{"formula": "Na2AuGaF6", "sg": "C2/m", "case": "+0.5% biaxial strain in the (100) plane", "xc": "hybrid DFT (HSE06)", "a-axis length [Å]": 7.081, "b lattice parameter [Å]": 8.842, "lattice parameter c [Å]": 5.571, "ρ [g/cm^3]": 4.737, "mean nearest-neighbour distance [Å]": 1.990, "shortest center-to-vertex distance in the Na coordination polyhedron [Å]": 2.268}
{"formula": "V3Se", "sg": "I-42m", "case": "+1.5% uniaxial strain along [001]", "xc": "DFT (r2SCAN)", "a-axis length [Å]": 9.546, "lattice parameter c [Å]": 4.808, "ρ [g/cm^3]": 7.028, "mean nearest-neighbour distance [Å]": 2.435, "shortest center-to-vertex distance in the Se coordination polyhedron [Å]": 2.464, "maximum first-shell Se–neighbour separation r_max [Å]": 2.481}
{"formula": "trigonal Ta₂WVTe₈", "sg": "P3m1, #156", "case": "under biaxial strain of +0.8% in the (0001) plane", "xc": "r²SCAN+rVV10", "a-axis length [Å]": 3.666, "lattice parameter c [Å]": 28.02, "ρ [g/cm^3]": 8.238, "mean nearest-neighbour distance [Å]": 2.765, "shortest center-to-vertex distance in the V coordination polyhedron [Å]": 2.724, "maximum first-shell V–neighbour separation r_max [Å]": 2.726}
{"formula": "tetragonal Fe₃B₂", "sg": "P4/mbm, #127", "case": "under 6 GPa", "xc": "DFT-PBEsol", "a-axis length [Å]": 5.401, "lattice parameter c [Å]": 2.809, "ρ [g/cm^3]": 7.668, "mean nearest-neighbour distance [Å]": 2.019}
{"formula": "rhombohedral Co₂CrGaO₆", "sg": "R3, #146", "case": "under biaxial strain of -1.6% in the (0001) plane", "xc": "DFT-PBEsol", "a-axis length [Å]": 4.779, "lattice parameter c [Å]": 13.39, "ρ [g/cm^3]": 6.311, "mean nearest-neighbour distance [Å]": 1.892, "shortest center-to-vertex distance in the Cr coordination polyhedron [Å]": 1.911, "maximum first-shell Cr–neighbour separation r_max [Å]": 1.958}
{"formula": "cubic Ba₃BiO", "sg": "Pm-3m, #221", "case": "under biaxial strain of +1% in the (111) plane", "xc": "DFT (r2SCAN)", "a-axis length [Å]": 5.467, "ρ [g/cm^3]": 6.475, "mean nearest-neighbour distance [Å]": 2.955, "shortest center-to-vertex distance in the O coordination polyhedron [Å]": 2.733, "maximum first-shell O–neighbour separation r_max [Å]": 2.733, "strain perpendicular to the (111) plane [%]": -0.725}
{"formula": "tetragonal In₃N₂As", "sg": "I-4m2, #119", "xc": "DFT (r2SCAN)", "a-axis length [Å]": 3.814, "lattice parameter c [Å]": 15.85, "ρ [g/cm^3]": 6.444, "mean nearest-neighbour distance [Å]": 2.270}
{"formula": "orthorhombic IrNiPd₄", "sg": "Amm2, #38", "case": "under biaxial strain of +1.5% in the (001) plane", "xc": "DFT-PBEsol", "a-axis length [Å]": 4.510, "b lattice parameter [Å]": 2.740, "lattice parameter c [Å]": 13.72, "ρ [g/cm^3]": 13.25, "mean nearest-neighbour distance [Å]": 2.640, "shortest center-to-vertex distance in the Ir coordination polyhedron [Å]": 2.669}
{"formula": "tetragonal BaAlGeF", "sg": "P4/nmm, #129", "xc": "DFT (r2SCAN)", "a-axis length [Å]": 4.223, "lattice parameter c [Å]": 9.885, "ρ [g/cm^3]": 4.823, "mean nearest-neighbour distance [Å]": 2.618}
{"formula": "monoclinic Pt₂NiAgCo₈", "sg": "P2/m, #10", "xc": "DFT-PBEsol", "a-axis length [Å]": 5.153, "b lattice parameter [Å]": 3.562, "lattice parameter c [Å]": 8.149, "ρ [g/cm^3]": 12.01, "mean nearest-neighbour distance [Å]": 2.457, "lattice angle β of the conventional cell [°]": 108.1}
{"formula": "monoclinic Rb₂K₂Zn₂SiGe", "sg": "Cm, #8", "xc": "DFT (r2SCAN)", "a-axis length [Å]": 7.849, "b lattice parameter [Å]": 10.70, "lattice parameter c [Å]": 6.224, "ρ [g/cm^3]": 3.055, "mean nearest-neighbour distance [Å]": 2.971}
{"formula": "BaCuGa3", "sg": "I4mm", "xc": "DFT (r2SCAN)", "a-axis length [Å]": 4.419, "lattice parameter c [Å]": 10.92, "ρ [g/cm^3]": 6.389, "mean nearest-neighbour distance [Å]": 2.724, "shortest center-to-vertex distance in the Cu coordination polyhedron [Å]": 2.540, "maximum first-shell Cu–neighbour separation r_max [Å]": 2.644}
{"formula": "hexagonal InS", "sg": "P6₃/mmc, #194", "xc": "HSE06+D3", "a-axis length [Å]": 3.874, "lattice parameter c [Å]": 16.64, "ρ [g/cm^3]": 4.512, "mean nearest-neighbour distance [Å]": 2.515, "shortest center-to-vertex distance in the S coordination polyhedron [Å]": 2.515, "maximum first-shell S–neighbour separation r_max [Å]": 2.515, "experimental value": "InS (orthorhombic, Pnnm): density 5.2 g/cm³ (298 K)"}
{"formula": "cubic NiO", "sg": "Fm-3m, #225", "case": "non-spin-polarized", "xc": "DFT-PBEsol", "a-axis length [Å]": 4.093, "ρ [g/cm^3]": 7.235, "mean nearest-neighbour distance [Å]": 2.047, "experimental value": "NiO (Fm-3m): density 6.8 g/cm³ (theoretical density); NiO (NaCl type, Fm-3m): a = 4.18 Å (phase in directionally solidified NiO-Gd2O3 eutectic, X-ray diffraction)"}
{"formula": "cubic DyFeCu₁₂", "sg": "Fm-3c, #226", "xc": "DFT-PBE", "a-axis length [Å]": 11.53}
{"formula": "hexagonal Mg₂Ag₃Cd₃", "sg": "P-6m2, #187", "case": "uniaxially strained by +0.8% along [1-100]", "xc": "DFT (r2SCAN)", "a-axis length [Å]": 6.070, "lattice parameter c [Å]": 4.784, "ρ [g/cm^3]": 7.757, "mean nearest-neighbour distance [Å]": 2.957, "shortest center-to-vertex distance in the Mg coordination polyhedron [Å]": 2.949, "maximum first-shell Mg–neighbour separation r_max [Å]": 3.040}
{"formula": "rhombohedral SbInF₆", "sg": "R-3, #148", "xc": "DFT (r2SCAN)", "a-axis length [Å]": 5.392, "lattice parameter c [Å]": 15.24, "ρ [g/cm^3]": 4.553, "mean nearest-neighbour distance [Å]": 2.103, "shortest center-to-vertex distance in the F coordination polyhedron [Å]": 2.090, "maximum first-shell F–neighbour separation r_max [Å]": 2.190}
{"formula": "rhombohedral HfOI₂", "sg": "R3m, #160", "case": "under 1.5 GPa", "xc": "HSE06+D3", "a-axis length [Å]": 3.665, "lattice parameter c [Å]": 23.53, "ρ [g/cm^3]": 8.159, "mean nearest-neighbour distance [Å]": 2.591, "shortest center-to-vertex distance in the O coordination polyhedron [Å]": 2.116, "maximum first-shell O–neighbour separation r_max [Å]": 2.116}
{"formula": "trigonal La₃In₂Ga", "sg": "P-3m1, #164", "xc": "DFT (r2SCAN)", "a-axis length [Å]": 5.504, "lattice parameter c [Å]": 6.770, "ρ [g/cm^3]": 6.694, "mean nearest-neighbour distance [Å]": 3.341, "shortest center-to-vertex distance in the In coordination polyhedron [Å]": 3.345, "maximum first-shell In–neighbour separation r_max [Å]": 3.946}
{"formula": "fcc Ar", "case": "under 3 GPa", "xc": "HSE06+D3", "a-axis length [Å]": 4.861, "ρ [g/cm^3]": 2.310, "mean nearest-neighbour distance [Å]": 3.437, "shortest center-to-vertex distance in the Ar coordination polyhedron [Å]": 3.437, "maximum first-shell Ar–neighbour separation r_max [Å]": 3.437, "dilatation ΔV/V [%]": -32.66, "experimental value": "Ar (cubic close packed, Fm-3m) at ambient pressure: a = 5.318 Å (20 K); Ar (fcc, Fm-3m) at ambient pressure: density 1.77 g/cm³"}
{"formula": "Hf2SSe3", "sg": "P3m1", "xc": "r²SCAN+D3(BJ)", "a-axis length [Å]": 3.713, "lattice parameter c [Å]": 12.23, "ρ [g/cm^3]": 7.115, "mean nearest-neighbour distance [Å]": 2.620, "shortest center-to-vertex distance in the S coordination polyhedron [Å]": 2.542, "maximum first-shell S–neighbour separation r_max [Å]": 2.542}
{"formula": "TaNb2Ni2Al7", "sg": "Cm", "case": "at 4 GPa", "xc": "DFT (r2SCAN)", "a-axis length [Å]": 13.43, "b lattice parameter [Å]": 5.352, "lattice parameter c [Å]": 4.887, "ρ [g/cm^3]": 6.381, "mean nearest-neighbour distance [Å]": 2.629, "shortest center-to-vertex distance in the Ta coordination polyhedron [Å]": 2.681}
{"formula": "Cs2HgSe2", "sg": "C2/m", "case": "+2.4% biaxial strain in the (001) plane", "xc": "DFT-PBEsol", "a-axis length [Å]": 16.29, "b lattice parameter [Å]": 5.747, "lattice parameter c [Å]": 4.642, "ρ [g/cm^3]": 4.774, "mean nearest-neighbour distance [Å]": 2.942, "shortest center-to-vertex distance in the Hg coordination polyhedron [Å]": 2.437}
{"formula": "monoclinic CdSn₅Te₆", "sg": "C2/m, #12", "case": "under biaxial strain of +2% in the (001) plane", "xc": "DFT (r2SCAN)", "a-axis length [Å]": 7.892, "b lattice parameter [Å]": 13.68, "lattice parameter c [Å]": 7.619, "ρ [g/cm^3]": 6.329, "mean nearest-neighbour distance [Å]": 3.143, "shortest center-to-vertex distance in the Sn coordination polyhedron [Å]": 3.174}
{"formula": "orthorhombic YSi₂", "sg": "Cmcm, #63", "xc": "DFT (r2SCAN)", "a-axis length [Å]": 3.819, "b lattice parameter [Å]": 16.84, "lattice parameter c [Å]": 3.771, "ρ [g/cm^3]": 3.974, "mean nearest-neighbour distance [Å]": 2.643, "experimental value": "YSi2 (phase not stated): density 4.39 g/cm³"}
{"formula": "SrMg3PbN4", "sg": "Cm", "case": "+3% uniaxial strain along [001]", "xc": "DFT (r2SCAN)", "a-axis length [Å]": 12.56, "b lattice parameter [Å]": 3.494, "lattice parameter c [Å]": 8.860, "ρ [g/cm^3]": 5.241, "mean nearest-neighbour distance [Å]": 2.153, "shortest center-to-vertex distance in the N coordination polyhedron [Å]": 2.038}
{"formula": "Sn2Si5C6Ge", "sg": "R3m", "xc": "DFT (r2SCAN)", "a-axis length [Å]": 3.298, "lattice parameter c [Å]": 58.58, "ρ [g/cm^3]": 4.716, "mean nearest-neighbour distance [Å]": 1.953, "shortest center-to-vertex distance in the C coordination polyhedron [Å]": 1.827, "maximum first-shell C–neighbour separation r_max [Å]": 2.211}
{"formula": "monoclinic TcPdO₄", "sg": "P2₁/c, #14", "xc": "DFT (r2SCAN)", "a-axis length [Å]": 5.565, "b lattice parameter [Å]": 4.545, "lattice parameter c [Å]": 5.604, "ρ [g/cm^3]": 6.811, "mean nearest-neighbour distance [Å]": 1.919, "lattice angle β of the conventional cell [°]": 112.6}
{"formula": "tetragonal MnNiZn₆", "sg": "I4/mmm, #139", "case": "under 12 GPa", "xc": "DFT-PBEsol", "a-axis length [Å]": 5.134, "lattice parameter c [Å]": 7.163, "ρ [g/cm^3]": 8.897, "mean nearest-neighbour distance [Å]": 2.550}
{"formula": "2H-BaNiO₃", "xc": "hybrid DFT (HSE06)", "a-axis length [Å]": 5.644, "lattice parameter c [Å]": 4.778, "ρ [g/cm^3]": 6.149, "mean nearest-neighbour distance [Å]": 2.053, "shortest center-to-vertex distance in the Ni coordination polyhedron [Å]": 1.859, "maximum first-shell Ni–neighbour separation r_max [Å]": 1.859, "experimental value": "a = 5.629, c = 4.811 Å (hexagonal)"}
{"formula": "ZnWO4", "sg": "P2/c", "case": "-2% biaxial strain in the (010) plane", "xc": "hybrid DFT (HSE06)", "a-axis length [Å]": 4.610, "b lattice parameter [Å]": 5.877, "lattice parameter c [Å]": 4.831, "ρ [g/cm^3]": 7.947, "mean nearest-neighbour distance [Å]": 1.861, "shortest center-to-vertex distance in the O coordination polyhedron [Å]": 1.785, "experimental value": "ZnWO4 (P2/c): a = 4.698, b = 5.722, c = 4.928 Å (powder XRD, on the paper's own axes); unstrained ZnWO4 (P2/c): density 7.87 g/cm³"}
{"formula": "monoclinic Au₃Ni₄", "sg": "C2/m, #12", "case": "ferromagnetic order", "xc": "DFT (r2SCAN)", "a-axis length [Å]": 8.189, "b lattice parameter [Å]": 3.889, "lattice parameter c [Å]": 6.123, "ρ [g/cm^3]": 14.36, "mean nearest-neighbour distance [Å]": 2.526, "lattice angle β of the conventional cell [°]": 101.7}